Simulation summary

* NiCoAl2 (P4/mmm): DFT (PBE) ΔH$_f$ -0.63 eV per atom
* Ge3Si3N8 (R3), +1% uniaxial strain along [0001], other dimensions held: HSE06@PBE calculated direct gap E$_g$,dir 4.309 eV
* ordered Hf$_{1.5}$Ti$_{0.5}$N (Amm2): DFT (PBEsol) density of electronic states g(E) within roughly 0.2 eV on either side of the Fermi level 0.439 states/eV per atom
* FeNi$_3$ZnAl$_3$ (P4mm): DFT (PBE) density of electronic states g(E) within roughly 0.2 eV on either side of the Fermi level 0.594 states/eV per atom
* antiperovskite Cr$_3$GaN: DFT (PBEsol) lowest zone-centre optic mode frequency (negative when imaginary) 100.5 cm⁻¹
* Nb4SeTe7 (Pm): DFT-LDA (remark: doubtful: it includes the strain energy of another functional's geometry) ΔH$_f$ -0.48 eV per atom
* wurtzite ZnS, biaxially strained by -1% in the (0001) plane: PET-MAD-S 1.6 (machine-learned potential) average volume per atom 19.3 Å3/atom [measured: unstrained ZnS (P63mc): volume = 19.81 Å³/atom (diffraction)]
* HfZrN2 (P-6m2), +2.4% uniaxial strain along [0001]: DFT (PBE) (remark: doubtful) mean carrier speed at the Fermi energy 5.520 10⁵ m/s
* beta-Si$_3$N$_4$, P63/m symmetry prior to optimization: PET-MAD-S 1.6+D3(BJ) (machine-learned potential) average volume per atom 10.3 Å3/atom [measured: volume = 10.39 Å³/atom (200 K, diffraction)]
* CsBi (P2$_1$/c), +2.25% shear, axes [001] and [010]: DFT (r2SCAN) calculated band-gap energy 0.49 eV
* ordered Zr$_{0.5}$Ti$_{0.5}$TaSi (Amm2), pressure: 6 GPa: DFT (r2SCAN) largest Si–ligand distance in the first coordination shell 2.928 Å, relative volume variation -3.666 %
* ordered AgAl$_{0.5}$In$_{0.5}$Te$_2$ (I-4), biaxially strained by -1.6% in the (001) plane: DFT (r2SCAN) (001) out-of-plane strain 2.159 %
* InGaO$_3$ (R-3): PBEsol+D3(BJ) calculated direct gap E$_g$,dir 1.960 eV [measured: InGaO3 (β-Ga2O3 type, C2/m): band gap = 3.3 eV (approximate)]
* VAl (P-6m2): PET-OMat-S (machine-learned potential) (remark: without LO-TO splitting) highest Γ-point phonon frequency 356 cm⁻¹
* ordered Hf$_{0.75}$Zr$_{0.25}$O$_2$ (P-1): SevenNet-l3i5 (machine-learned potential) G$_{VRH}$ 40.78 GPa, VRH-averaged elastic modulus E 113.3 GPa, highest zone-center phonon frequency of the computed cell 697.1 cm⁻¹, relative energy E$_{rel}$ (reference: Pmm2 ordering) -0.595 meV per atom, polycrystalline Poisson's ratio ν (Hill average) 0.389, polycrystalline longitudinal sound velocity 4.943 km s⁻¹
* WN (P63mc): r2SCAN+SOC average volume per atom 11.7 Å3/atom [measured: WN (P-6m2): volume = 10.23 Å³/atom (diffraction)]
* VSnS$_4$ (P2/m), -1.6% uniaxial deformation along [001]: DFT-LDA density of electronic states g(E) within roughly 0.2 eV on either side of the Fermi level 0.439 states/eV per atom, electron spin polarization in an energy window around E$_F$ 40.30 %, highest spin moment of any atom 0.744 μB, energy difference ΔE with respect to the unstrained lattice 2.025 meV per atom, uniaxial normal stress (compression negative) -2.233 GPa
* Li$_5$PO (F-43m): DFT (r2SCAN) effective mass of electrons 0.21 m₀
* Ta3WC2N2 (Cm), +1.2% biaxial strain in the (100) plane: PET-OMAD-S (machine-learned potential) average volume per atom 10.9 Å3/atom
* ZrTi$_2$Si$_2$Ge (Cmmm), +1.5% uniaxial deformation along [100]: DFT (PBE) density of electronic states g(E) within roughly 0.2 eV on either side of the Fermi level 0.566 states/eV per atom, energy difference ΔE with respect to the unstrained lattice 1.431 meV per atom, uniaxial normal stress (compression negative) 2.054 GPa
* pirquitasite (Ag$_2$ZnSnS$_4$) (I-4): SevenNet-0 (machine-learned potential) average volume per atom 23.7 Å3/atom
* zinc blende InBi: MS2 calculated band-gap energy 0.00 eV
* ordered Cd$_2$N$_3$I$_{0.5}$Cl$_{0.5}$ (C2): PET-OMat-S (machine-learned potential) (remark: doubtful: it relaxed to a cell whose proportions differ from the given one's by over 8%) average volume per atom 16.2 Å3/atom
* In$_2$Ga$_3$BSb$_6$ (P3m1): PET-MAD-S 1.6 (machine-learned potential) G$_{VRH}$ 26.49 GPa, VRH-averaged elastic modulus E 67.31 GPa, C$_{11}$ 83.13 GPa, C$_{12}$ 29.00 GPa, C$_{13}$ 27.84 GPa, C$_{33}$ 107.0 GPa